Simulation summary

beta-HfB2O5; revPBE; mean atomic volume: 8.8 Å^3/atom
L10 MnPt; PET-OMATPES (a learned potential that was trained on r2SCAN), at its own relaxed structure and not DFT's; mean atomic volume: 15.0 Å^3/atom; vs measured: volume = 13.79 Å³/atom (diffraction)
MgTe2O5 (space group No. 60); GGA-PBEsol; mean atomic volume: 14.4 Å^3/atom; vs measured: volume = 14.44 Å³/atom (295 K, diffraction)
pyrite-type PtAs2; RPBE; mean atomic volume: 18.9 Å^3/atom; vs measured: volume = 17.70 Å³/atom (diffraction)
SrO2 (space group I4/mmm); vdW-DF2; mean atomic volume: 15.1 Å^3/atom; vs measured: volume = 13.76 Å³/atom (diffraction)
cubic RbBH4 (space group No. 216); r2SCANh; mean atomic volume: 13.9 Å^3/atom
delta-AuSn (space group No. 194); BEEF-vdW; mean atomic volume: 24.9 Å^3/atom; vs measured: volume = 22.35 Å³/atom (diffraction)
LiOH (space group No. 129); r²SCAN; mean atomic volume: 8.8 Å^3/atom; vs measured: volume = 9.08 Å³/atom (diffraction)